Calculated properties

formula  space group  case  theory  remark  result  lab value
BaPbBr4  I41/amd  -  HSE  -  calculated E_gap 4.24 eV  -
Fe2Cr2O9  C2/m  -  r2SCAN+U  -  formation energy -1.57 eV atom⁻¹  -
VTl₂Cl₅  P4/mmm  -  r2SCAN+U  -  total magnetic moment per atom 0.00 Bohr magnetons per atom  -
NaKGe₂H₆  Cm  -  r²SCAN  -  bulk modulus 12 GPa  -
CrRb₂I₄  Cmce  -  r2SCAN+rVV10  the magnetic order is undecided  total magnetic moment per atom 0.57 Bohr magnetons per atom  -
Al₃Zr₅B  P6₃/mcm  spin polarization neglected  r²SCAN  -  calculated E_gap 0.00 eV  -
MoSCl  F-43m  -  HSEsol  -  V/N 18.4 Å^3/atom  -
cuprous chloride  Cmme  -  r2SCAN+rVV10  -  V/N 21.0 Å^3/atom  CuCl (P63mc): volume 21.25 Å³/atom (diffraction)
Hg3AsSe4Cl  P63mc  -  rev-vdW-DF2  -  calculated density 6.98 g/cm^3  -
vanadium(IV) oxide  Pbcn  -  HSE  -  HSE06 band gap 1.93 eV  VO2 (monoclinic, P21/c): band gap 0.7 eV (low-temperature semiconducting phase)
CaBaP₂S₆  Pc  -  GGA-PBE  -  total magnetic moment per atom 0.00 Bohr magnetons per atom  -
CaTl₂O₄  Cmcm  -  r²SCAN  -  calculated minimum vertical gap between the valence and conduction bands 0.59 eV  -